r2SCAN predicts that LaPt2B2C (I4/mmm) has a r2SCAN resistivity of a square wire of width 8 nm at 300 K of 44.1 μΩ cm.
r2SCAN predicts that Ti3TaN4 (Pm-3m) has a bulk modulus K of 313 GPa.
r²SCAN, of the electrons alone, at long wavelengths gives HfP2O7 (hafnium pyrophosphate) (P-1) a refractive index (RI) of 1.657 and a birefringence magnitude of 0.004.
r2SCAN gives Ca3Al2Ge3O12 (I4_1/acd) a ΔHf of -2.73 eV/atom.
r2SCAN gives Y4CN (Imma) an electron–phonon coupling constant times mean square phonon energy (r2SCAN, including any spin–orbit correction) of 251 meV² and an electron-phonon-coupling-weighted log-average phonon energy of 22.1 meV.
r2SCAN gives Ca7Pb6La2Ge6Si3O34 (P-6) (temperature: 300) a lattice thermal conductivity κL in the c direction at 300 K from the phonon BTE with the r2SCAN functional of 1.25 W/(m·K).
HSEsol predicts that GaAs (gallium arsenide) has a net magnetization of 0.00 μB per atom.
isotropic Eliashberg theory in r²SCAN gives Rb3Po4O12 (Im-3m) a r2SCAN-based critical temperature within the isotropic Migdal–Eliashberg formalism of 13.3 K.
r²SCAN+rVV10 gives a (110) slab of Tl2Sn2TeS4 (C2/c) a γ_surf of 0.32 J m⁻².
Ziman's formula (on r²SCAN's electron-phonon coupling, with PBEsol's spin-orbit correction) gives Ac2Cd3Al5 (P-4m2) (spin-orbit: if heavy) a (1/ρ)(dρ/dT) of the phonon-limited resistivity at 300 K in r2SCAN with any SOC correction of 0.364 % per K.
Boltzmann equation in PET-MAD, on a structure that the potential relaxed and DFT didn't gives Mg2GeO4 (magnesium orthogermanate) (Pnma) (temperature: 300) a directionally averaged lattice contribution to the thermal conductivity at 300 K (MLFF + BTE) of 8.03 W/(m·K), a largest eigenvalue of the κl tensor at 300 K (MLIP + BTE) of 10.47 W/(m·K), a Boltzmann-transport lattice thermal conductivity κl along the poorest-conducting direction at 300 K from a machine-learned force field of 4.75 W/(m·K), a κL,max/κL,min at 300 K (MLIP, BTE) of 2.21, an average lattice thermal conductivity without isotope scattering at 300 K from the Boltzmann transport equation with a machine-learned interatomic potential of 8.20 W/(m·K) and an average phonon broadening relative to mode frequency at 300 K from the BTE with a machine-learning force field of 1.64 %.
Boltzmann equation in r²SCAN gives perovskite zinc metagermanate (Pnma) a relative coherence contribution to the lattice thermal conductivity at 300 K (BTE, r2SCAN) of 10.66 %, a κL,max/κL,min at 300 K (r2SCAN, BTE) of 1.06, a worst-direction phonon thermal conductivity kph at 300 K (Boltzmann transport, r2SCAN) of 6.65 W/(m·K), a mean relative phonon linewidth at 300 K (BTE, r2SCAN) of 2.43 %, an average κL at 300 K (BTE, r2SCAN) of 6.86 W/(m·K) and a direction-averaged κL (r2SCAN, 300 K, 20 nm grains) of 3.5 W/(m·K).
r2SCAN predicts that L12-ordered Fe3Pt has a net magnetization of 2.34 μB per atom. As measured, Fe3Pt (Pm-3m) has a saturation moment per atom of 2.24 μB (Cu3Au type, 0 K, ordered state).
r2SCAN predicts that Mo (molybdenum) has a bulk modulus K of 273 GPa. When Mo (Im-3m) is measured, the bulk modulus is 260.7 GPa (ultrasonic interferometry).
r2SCAN predicts that OsBeSi (Fdd2) has a net magnetization of 0.00 μB per atom.
r²SCAN+rVV10 predicts that beta-beryllium iodide has an aa component of the lattice thermal conductivity tensor at 300 K (BTE with r2SCAN force constants) of 0.64 W/(m·K), a lattice thermal conductivity along the b axis at 300 K (BTE, r2SCAN) of 0.64 W/(m·K), a lattice thermal conductivity κL in the c direction at 300 K from the phonon BTE with the r2SCAN functional of 0.93 W/(m·K), a phonon mean free path at 50% cumulative lattice thermal conductivity at 300 K (BTE, r2SCAN) of 24.7 nm, an isotropic average of the lattice thermal conductivity tensor at 300 K without isotopic disorder (phonon Boltzmann equation, r2SCAN meta-GGA) of 0.74 W/(m·K) and a four-phonon contribution to the total scattering rate of heat-carrying phonons at 300 K (BTE, r2SCAN) of 9.0 %.
HSE06 gives In2(PO4)F (Pna2_1) a ΔHf of -2.03 eV/atom.
r2SCAN gives a (311) slab of BaHgGeTe4 (Ama2) a γ_surf of 0.28 J m⁻².
r²SCAN+U gives CuTcO4 (Cmcm) a bulk modulus K of 37 GPa.
r²SCAN+rVV10 gives LiMg3HgAuAl2O8 (P2/m) a calculated energy gap of 1.40 eV.
r²SCAN+U+rVV10 gives CoAlO3 (R-3) a net magnetization of 0.00 μB per atom.
Boltzmann equation in PET-MAD, on a structure that the potential relaxed and DFT didn't gives MgBeSe2 (I-42d) (temperature: 300) a directionally averaged lattice contribution to the thermal conductivity at 300 K (MLFF + BTE) of 20.37 W/(m·K), a largest eigenvalue of the κl tensor at 300 K (MLIP + BTE) of 21.28 W/(m·K), a Boltzmann-transport lattice thermal conductivity κl along the poorest-conducting direction at 300 K from a machine-learned force field of 18.53 W/(m·K), a κL,max/κL,min at 300 K (MLIP, BTE) of 1.15, an average lattice thermal conductivity without isotope scattering at 300 K from the Boltzmann transport equation with a machine-learned interatomic potential of 22.49 W/(m·K) and an average phonon broadening relative to mode frequency at 300 K from the BTE with a machine-learning force field of 0.56 %.
r2SCAN predicts that a (001) slab of LaOSe (I4_1/acd) has a γ_surf of 0.54 J m⁻².
r2SCAN predicts that pyrite-type osmium diselenide has a net magnetization of 0.00 μB per atom.
r²SCAN+D4 gives a (210) slab of RhAsSe (P2_13) a γ_surf of 1.67 J m⁻².
strained cells' levels (r²SCAN, without spin-orbit coupling) predicts that NbP2S8 (P-4n2) has a deformation potential E_def of the valence band of 0.5 eV.
r2SCAN gives WReB8 (P-6m2) a net magnetization of 0.00 μB per atom.
r2SCAN predicts that Li16BeCl18 (C222) has an average volume per atom of 20.6 Å³ per atom.
r2SCAN gives a (110) slab of VO2 (vanadium dioxide) (P2_1/c) a γ_surf of 0.68 J m⁻².
r²SCAN+U predicts that Ca2CoTeO6 (P2_1/c) has a G of 67 GPa and a modulus of elasticity of 176 GPa.
r²SCAN+U predicts that Cs3NiO2(O2) (P2_1/c) has a calculated energy gap of 0.60 eV.
r2SCAN predicts that the (201) surface of Ni3P2 (C2/m) (no spin) has a WF of 4.83 eV.